First-principles data

Q: What does HSE06 give for Ta-site Nb in Ba₃MgTa₂O₉ (P3̄m1, trigonal) (1 out of 6)?
A: The calculated largest energy gap near the Fermi level is 4.713 eV and the calculated occupied-unoccupied gap is 4.713 eV.

Q: What does N12 give for ScNb₂B₄ (1 0 0) (Immm, orthorhombic) (thickness t = 7.8 Å) (remark: doubtful: it includes the strain energy of another functional's geometry)?
A: The surface formation energy is 3.82 J/m^2.

Task: estimate the r2SCAN result for O substituting for C in YCoC (P42/mmc) (1 in 8).
Answer: density of states N(E) averaged over approximately EF ± 0.4 eV 0.436 states/eV per atom, spin polarization near the Fermi level -25.08 % and maximum atom-resolved spin moment 1.505 μB

Q: What does r2SCAN give for Mn₃Co₃Si₂ (112̄0) (R3m, rhombohedral) (thickness t = 5.9 Å)?
A: The magnetization M is 1.75 μ_B/atom.

Q: What does r2SCAN give for Sn-site As in MgLaSn (P6₃/mmc, hexagonal) (1 out of 12)?
A: The substitution energy is -0.67 eV.

Task: estimate the PBEsol result for Pb substituting for Ta in TaPd (P4/nmm) (1 in 16).
Answer: substitution energy 1.17 eV

Q: What does LDA give for Al-site Ta in AlSb (F4̄3m, cubic) (1 out of 27) (remark: doubtful)?
A: The calculated largest energy gap near the Fermi level is 0.471 eV.
Measurements on undoped AlSb (sphalerite, F-43m) find a band gap of 1.6 eV (298 K).

Task: estimate the HSE06 result for Zn-site Ga (site 1 of 3) in CdZn₅Se₆ (C222, orthorhombic) (1 out of 10).
Answer: calculated largest energy gap near the Fermi level 1.705 eV and calculated occupied-unoccupied gap 0.000 eV
In the lab, undoped CdZn5Se6 (alloy, F-43m) shows a band gap of 2.43 eV (295 K, free-exciton photoluminescence).

Task: estimate the HSE06 result for a neutral native Ag interstitial in Mg₄Pt₂Ag (R3̄m, rhombohedral) (cell size N_atoms = 28).
Answer: density of states N(E) averaged over approximately EF ± 0.4 eV 0.292 states/eV per atom

Task: estimate the HSE06 result for Bi-site Sb in Lu₃BiO₃ (C2/m, monoclinic) (1 out of 4).
Answer: calculated largest energy gap near the Fermi level 0.663 eV and calculated occupied-unoccupied gap 0.663 eV

Q: What does SevenNet-0 (machine-learned potential) give for Ta substituting for Ti in TiV5W2 (I4/mmm) (1 in 4)?
A: The substitution energy is -0.03 eV.

Task: estimate the HSEsol result for As-site Se in K₄Na₂AsBi (P6̄m2, hexagonal) (1 out of 4).
Answer: maximum atom-resolved spin moment 0.011 μB

Q: What does r2SCAN give for a neutral Zn-on-Au antisite in Y₂AuZn (Fm3̄m, cubic) (cell size N_atoms = 32)?
A: The density of states N(E) averaged over approximately EF ± 0.4 eV is 0.631 states/eV per atom.

Q: What does MS1 give for the (10-10) surface of Rb2LiCrBr6 (P-3m1) (12.6 Å film)?
A: The magnetization M is 0.30 μ_B/atom.

Task: estimate the WC result for rock-salt TmSb.
Answer: density of states N(E) averaged over approximately EF ± 0.2 eV 8.579 states/eV per atom, average vF 0.458 10⁵ m/s, spin polarization near the Fermi level -92.71 % and maximum atom-resolved spin moment 1.430 μB

Task: estimate the PBEsol result for a film with its surfaces parallel to the (100) planes of NbPt₆Ni₂ (roughly 11 angstroms thick, using the ordered phase's crystallographic axes, outermost platinum atoms replaced by gold).
Answer: density of states N(E) averaged over approximately EF ± 0.2 eV 0.852 states/eV per atom

Q: What does r2SCAN+D4 give for Ca₅MgS₆ (0 1 0) (C2/m, monoclinic) (thickness t = 17.7 Å)?
A: The ionisation energy is 4.52 eV.

Q: What does N12 give for KIBr₂ (112̄0) (R3̄m, rhombohedral) (thickness t = 7.9 Å)?
A: The ionisation energy is 5.43 eV.

Task: estimate the HSE06 result for a neutral Ga vacancy (next to 8 Ga and 4 Hf) in HfZrGa6 (P4/mmm) (32-atom cell, from the pure elements) (remark: doubtful: it includes the strain energy of another functional's geometry).
Answer: E_form 0.14 eV

Task: estimate the r2SCAN result for Sc₄NiCu₃ (1 1 0) (P4/mmm, tetragonal) (thickness t = 11.2 Å).
Answer: work function Φ 3.51 eV

Q: What does r2SCAN give for a neutral missing Ge atom (next to 2 Si and 2 Sn) in SnSi₃CGe₃ (Pmm2, orthorhombic) (cell size N_atoms = 32)?
A: The density of states N(E) averaged over approximately EF ± 0.4 eV is 0.164 states/eV per atom.

Task: estimate the r2SCAN result for Sr2FeTaO6 (P21/c) (remark: not the ground state).
Answer: volume per atom 12.5 A^3/atom
As measured, it has a volume of 12.57 Å³/atom (diffraction).

Q: What does r2SCAN give for MgTaNi₂ (1 1 0) (P4/mmm, tetragonal) (thickness t = 6.5 Å)?
A: The work function Φ is 4.18 eV.

Task: estimate the LDA result for Sn-site Si (site 2 of 3) in Sn₃Ge₁₁ (R3m, rhombohedral) (1 out of 9).
Answer: density of states N(E) averaged over approximately EF ± 0.4 eV 0.061 states/eV per atom

Q: What does HSE12s give for a film with its surfaces parallel to the (001) planes of CdHfF₆ (thickness ≈ 8 Å)?
A: The electron affinity is 3.92 eV.

Q: What does MS-B86bl give for a 2D sheet of Cr₂PdTe₆ (P3̄1m, trigonal) (2-layer stack)?
A: The work function Φ is 4.96 eV.

Task: estimate the r2SCAN result for a neutral Zn-on-Cu antisite (site 3 of 3) in ZrCu₉Zn₂ (C2/m, monoclinic) (cell size N_atoms = 36).
Answer: average nearest-neighbor outward relaxation at the defect site 0.005 angstrom and maximum host-atom displacement 0.199 angstrom

Task: estimate the HSEsol result for the (101) surface of W4Ir5Zn (P4/mmm) (11.0 Å film).
Answer: work function Φ 4.51 eV

Task: estimate the HSEsol result for a film with its surfaces parallel to the (010) planes of TlF (~9 Å thick, outermost Tl replaced by Cs).
Answer: calculated lowest direct band-gap energy E_dir 4.471 eV

Task: estimate the PBEsol result for FeCo₃ (R3̄m, rhombohedral).
Answer: lattice parameter a 2.465 angstrom, c 24.15 angstrom, D_calc 9.117 g/cm³, average nearest-neighbor distance 2.452 angstrom and shortest interatomic distance 2.447 angstrom

Task: estimate the r2SCAN result for Al-site Hg (site 4 of 4) in Ag₅Cu₂Al₇ (P6̄m2, hexagonal) (doped with 3.57% mercury).
Answer: density of states N(E) averaged over approximately EF ± 0.4 eV 0.226 states/eV per atom

Task: estimate the LDA result for Ti₄FeZn (1 1 0) (P4/mmm, tetragonal) (thickness t = 8.3 Å) (remark: doubtful).
Answer: work function Φ 3.68 eV